{"formula": "pre-perovskite PbTiO3", "sg": "#87", "case": "-2.4% [001] uniaxial strain", "xc": "MACE-MPA-0 (machine-learned potential)", "V/N [Å3/atom]": 15.4, "experiment": "unstrained PbTiO3 (I4/m): volume = 14.65 Å³/atom (293 K, diffraction)"}